Q: What does PBEsol give for Sc$_2$GaN (P6$_3$/mmc)?
A: The magnetic moment is 0.00 μB/atom.

Task: estimate the r²SCAN result for the (111) face of CaAu$_5$ (F$\bar{4}$3m).
Answer: surface energy 0.85 J/m2

Task: estimate the PBEsol result for K$_2$PdO$_2$ (Immm).
Answer: calculated least direct gap 1.62 eV

Q: What does r²SCAN give for the (10$\bar{1}$7) face of Fe$_4$CoNi$_2$ (R$\bar{3}$m)?
A: The surface energy is 2.25 J/m2.

Q: What does r2SCAN+U give for Tm$_2$Mo$_2$O$_7$ (Cmc2$_1$)?
A: The shear modulus is 43 GPa and the Young's modulus is 116 GPa.

Task: estimate the HSE06 with spin-orbit coupling result for PbSnS2 (Pmc21).
Answer: spin splitting at the conduction edge in HSE06 501 meV, band gap with spin-orbit coupling in HSE06 0.70 eV, spin splitting at the valence edge in HSE06 0.000 meV, linear coefficient of the valence edge's spin splitting in HSE06 0.05 eV Å, excess of the least direct gap over the band gap with spin-orbit coupling in HSE06 0.34 eV and valley splitting of the valence edge in HSE06 0.000 meV
In experiments on PbSnS2 (Pnma), the optical gap is 1.05 eV.

Task: estimate the r²SCAN result for Er$_{10}$Pb$_4$C$_3$ (I4/mmm).
Answer: volume 23.8 Å³/atom

Task: estimate the r²SCAN result for KTaO$_2$F (P3$_1$21).
Answer: density 6.67 g/cm³, energy above competing phases 147 meV/atom, cohesive energy 5.90 eV/atom and states at Fermi level 0.32 per eV per atom

Q: What does HSE06 give for Ge$_4$AsTe$_4$ (Cm)?
A: The calculated band gap is 0.55 eV.

Task: estimate the HSE06, with r2SCAN's spin-orbit correction result for MgZnGe2As4 (I-4) (wavelength: 630, thickness: 500, diameter: 5, bias: 0, gap: HSE06, bands: semilocal).
Answer: calculated band gap in the photodiode 1.09 eV

Q: What does r2SCAN+U give for the (010) surface of Fe2MoO6 (Pbcn)?
A: The ionization potential is 6.20 eV.

Task: estimate the HSE06 result for AgHgCdInS4 (I-4).
Answer: calculated least direct gap 1.30 eV

Q: What does Boltzmann equation in PET-MAD, on a structure that the potential relaxed and DFT didn't give for IrSiP (Pmn21) (temperature: 300)?
A: The share of the lattice thermal conductivity that is tunnelling between modes at 300 K by the Boltzmann equation in a learned potential is 0.16 %, the share of the heat-carrying phonons' scattering that is by four-phonon collisions at 300 K by the Boltzmann equation in a learned potential is 2.7 %, the free path beyond which half of the heat is carried at 300 K by the Boltzmann equation in a learned potential is 133.9 nm, the lattice thermal conductivity along a at 300 K by the Boltzmann equation in a learned potential is 32.55 W/(m K), the lattice thermal conductivity along b at 300 K by the Boltzmann equation in a learned potential is 33.69 W/(m K) and the lattice thermal conductivity along c at 300 K by the Boltzmann equation in a learned potential is 39.11 W/(m K).

Q: What does r²SCAN give for Sc$_3$B$_4$O (P6$_3$/mmc)?
A: The resistivity at 300 K of a square wire 8 nm wide in r2SCAN, with any correction for spin-orbit coupling is 40.9 μΩ cm, the Drude lifetime of the electrons at 300 K in r2SCAN, with any correction for spin-orbit coupling is 20.3 fs, the phonon-limited resistivity at 77 K by Ziman's formula in r2SCAN, with any correction for spin-orbit coupling is 0.53 μΩ cm, the plasma energy in r2SCAN, with any correction for spin-orbit coupling is 3.49 eV, the rise of the phonon-limited resistivity with temperature at 300 K is 0.524 % per K and the ratio of the highest to the lowest resistivity by direction in r2SCAN, with any correction for spin-orbit coupling is 1.19.

Q: What does r²SCAN give for the (010) surface of Si2ON2 (Aea2)?
A: The surface energy is 2.86 J/m2.

Q: What does r²SCAN give for the (301) face of Al$_3$BS$_6$ (Pmn2$_1$)?
A: The surface energy is 0.39 J/m2.

Q: What does r2SCAN+rVV10 give for In8SbP7 (P3m1)?
A: The volume is 26.5 Å³/atom.

Q: What does r2SCAN+U give for SrCu$_2$O$_4$ (Fmmm) (temperature: 300)?
A: The lattice thermal conductivity in its best direction at 300 K by the Boltzmann equation in r2SCAN+U is 30.86 W/(m K), the mean lattice thermal conductivity with one isotope of each element at 300 K by the Boltzmann equation in r2SCAN+U is 14.14 W/(m K), the share of the heat-carrying phonons' scattering that is by four-phonon collisions at 300 K by the Boltzmann equation in r2SCAN+U is 8.2 %, the free path beyond which half of the heat is carried at 300 K by the Boltzmann equation in r2SCAN+U is 20.6 nm, the lattice thermal conductivity along a at 300 K by the Boltzmann equation in r2SCAN+U is 30.86 W/(m K) and the lattice thermal conductivity along b at 300 K by the Boltzmann equation in r2SCAN+U is 4.89 W/(m K).

Task: estimate the HSE06 result for Bi4CuRh4SnIr3Te3Se8 (R3).
Answer: calculated least direct gap 0.87 eV

Task: estimate the r2SCAN+rVV10 result for K2AgVSe4 (Fddd).
Answer: volume 28.6 Å³/atom
In the lab, K2AgVSe4 (Fddd) shows a volume of 28.67 Å³/atom (diffraction).

Task: estimate the r2SCAN+rVV10 result for EuBe8As2P4 (Immm).
Answer: shear modulus 60 GPa and Young's modulus 147 GPa

Task: estimate the r²SCAN result for Ca$_2$WRe$_2$O$_{12}$ (C2/c) (temperature: 300).
Answer: lattice thermal conductivity in r2SCAN at 300 K in the best direction 1.46 W/(m K), mean lattice thermal conductivity with one isotope of each element at 300 K by the Boltzmann equation in r2SCAN 1.32 W/(m K), share of the heat-carrying phonons' scattering that is by four-phonon collisions at 300 K by the Boltzmann equation in r2SCAN 9.2 %, free path beyond which half of the heat is carried at 300 K by the Boltzmann equation in r2SCAN 13.5 nm, lattice thermal conductivity along a at 300 K by the Boltzmann equation in r2SCAN 1.19 W/(m K) and lattice thermal conductivity along b at 300 K by the Boltzmann equation in r2SCAN 1.46 W/(m K)

Task: estimate the r²SCAN result for TiTa$_4$B$_{10}$ (C2/m).
Answer: calculated band gap 0.00 eV

Task: estimate the r²SCAN result for the (110) face of famatinite-type Ga$_3$AlAs$_4$.
Answer: surface energy 0.75 J/m2